Calculated properties

As measured, NaB15 (Imma) has a = 5.847, b = 10.298, c = 8.415 Å (diffraction, on the paper's own axes).
Task: estimate the HSE06+D3 result for NaB15 [Imma, no. 74].
Answer: a 5.782 Å, unit-cell edge length b 10.173 Å and unit cell dimension c 8.318 Å

Q: What does vdW-DF-cx give for potassium red bronze (Mo3KO9)?
A: The a is 14.522 Å, the unit-cell edge length b is 7.692 Å, the unit cell dimension c is 6.383 Å and the ∠(a, c) is 92.41 degrees.

Experimentally, BeLi2F4 (R-3) has a = 13.19, c = 8.87 Å (H1_3 type).
Q: What does MS2 give for phenakite-type BeLi2F4?
A: The a is 13.263 Å and the unit cell dimension c is 8.859 Å.

When MgSiO3 (R-3) is measured, a = 4.729, c = 13.561 Å (single crystal, single-crystal X-ray diffraction).
Q: What does BEEF-vdW give for akimotoite (MgSiO3)?
A: The a is 4.789 Å and the unit cell dimension c is 13.748 Å.

In the lab, Ta2SrO6 (Pnma) shows a = 11.013, b = 7.632, c = 5.621 Å (diffraction, on the paper's own axes).
Q: What does LDA give for alpha-Ta2SrO6?
A: The a is 10.945 Å, the unit-cell edge length b is 7.552 Å and the unit cell dimension c is 5.520 Å.

When BaGe2 (I41/amd) is measured, a = 4.755, c = 14.73 Å (alpha-ThSi2 type, high-pressure phase, X-ray diffraction).
Task: estimate the RPBE result for ThSi2-type BaGe2.
Answer: a 4.880 Å and unit cell dimension c 15.034 Å

Measurements on Pb3Sc5 (P63/mcm) find a = 8.467, c = 6.158 Å (diffraction).
Q: What does vdW-DF2 give for Pb3Sc5 [P63/mcm, no. 193]?
A: The a is 8.721 Å and the unit cell dimension c is 6.321 Å.

Q: What does vdW-DF3-opt2 give for In2Na2GeSe6 [Cc, no. 9]?
A: The a is 12.758 Å, the unit-cell edge length b is 8.107 Å, the unit cell dimension c is 12.871 Å and the ∠(a, c) is 109.09 degrees.

In experiments on CoZr (Pm-3m), a = 3.194 Å (diffraction).
Task: estimate the PBEsol result for B2 CoZr.
Answer: a 3.140 Å

When Co2Zr (Fd-3m) is measured, a = 6.96 Å (polycrystal, X-ray diffraction at room temperature).
Q: What does r²SCANh give for cubic Laves phase Co2Zr?
A: The a is 6.985 Å.

As measured, CuSO4·5H2O (P-1) has a = 5.968, b = 6.096, c = 10.637 Å (single crystal, 100 K, single-crystal X-ray diffraction, on the paper's own axes).
Q: What does vdW-DF2 give for CuSO4·5H2O [P-1, no. 2]?
A: The a is 6.110 Å, the unit-cell edge length b is 6.155 Å, the unit cell dimension c is 10.965 Å, the angle between the b and c axes is 77.91 degrees, the ∠(a, c) is 82.34 degrees and the interaxial angle gamma is 73.08 degrees.

Experiment gives CrBr3 (R-3) a = 6.302 Å (rhombohedral BiI3-type).
Task: estimate the HSEsol result for CrBr3 [R-3, no. 148].
Answer: a 6.300 Å and unit cell dimension c 19.277 Å

As measured, AlVMn2 (Fm-3m) has a = 5.909 Å (L2_1 Heusler, polycrystal, 298 K, as-cast, partial atomic disorder, X-ray diffraction).
Q: What does r²SCAN give for Heusler AlVMn2?
A: The a is 6.055 Å.

Task: estimate the revPBE result for ScCu2 [I4/mmm].
Answer: a 3.337 Å and unit cell dimension c 8.443 Å

Experimentally, Pd2Ge (P-62m) has a = 6.712, c = 3.408 Å (Fe2P type).
Q: What does vdW-DF-cx give for hexagonal Pd2Ge?
A: The a is 6.743 Å and the unit cell dimension c is 3.382 Å.

Experiment gives CsCdAuS2 (Cmme) a = 6.583, b = 14.055, c = 6.037 Å (diffraction, on the paper's own axes).
Task: estimate the BEEF-vdW result for CsCdAuS2 [Cmme].
Answer: a 6.872 Å, unit-cell edge length b 14.338 Å and unit cell dimension c 6.266 Å

In the lab, ScGdO3 (Pnma) shows a = 5.745, b = 7.929, c = 5.481 Å (diffraction, on the paper's own axes).
Task: estimate the optB86b-vdW result for perovskite ScGdO3.
Answer: a 5.751 Å, unit-cell edge length b 7.934 Å and unit cell dimension c 5.476 Å

When OsSb2 (Pnnm) is measured, a = 5.912, b = 6.653, c = 3.196 Å (diffraction, on the paper's own axes).
Task: estimate the OFR2 result for marcasite-type OsSb2.
Answer: a 5.943 Å, unit-cell edge length b 6.689 Å and unit cell dimension c 3.223 Å

In the lab, ZnGeAs2 (I-42d) shows a = 5.672, c = 11.153 Å (chalcopyrite, 298 K).
Q: What does BLYP give for chalcopyrite ZnGeAs2 [I-42d, no. 122]?
A: The a is 5.869 Å and the unit cell dimension c is 11.599 Å.

In the lab, BaEr2CuO5 (Pnma) shows a = 12.142, b = 5.646, c = 7.107 Å (diffraction, on the paper's own axes).
Q: What does revPBE+D3 give for BaEr2CuO5 [Pnma]?
A: The a is 12.079 Å, the unit-cell edge length b is 5.628 Å and the unit cell dimension c is 7.093 Å.

As measured, SiP (Cmc21) has a = 3.526, b = 20.563, c = 13.666 Å (293 K, diffraction, on the paper's own axes).
Q: What does PBEsol give for orthorhombic SiP [Cmc21, no. 36]?
A: The a is 3.503 Å, the unit-cell edge length b is 20.405 Å and the unit cell dimension c is 13.647 Å.

Q: What does BEEF-vdW give for NiLa3 [Pnma, no. 62]?
A: The a is 7.225 Å, the unit-cell edge length b is 10.276 Å and the unit cell dimension c is 6.635 Å.

Experimentally, CdP4 (P21/c) has a = 5.27, b = 5.19, c = 7.66 Å (X-ray diffraction, on the paper's own axes).
Q: What does BLYP give for CdP4 [P21/c, no. 14]?
A: The a is 5.475 Å, the unit-cell edge length b is 5.340 Å, the unit cell dimension c is 7.911 Å and the ∠(a, c) is 100.45 degrees.

When CsSbS2 (P21/c) is measured, a = 7.715, c = 7.059 Å (structure determination, on the paper's own axes).
Q: What does MS2 give for CsSbS2 [P21/c, no. 14]?
A: The a is 7.652 Å, the unit-cell edge length b is 9.968 Å, the unit cell dimension c is 7.155 Å and the ∠(a, c) is 102.67 degrees.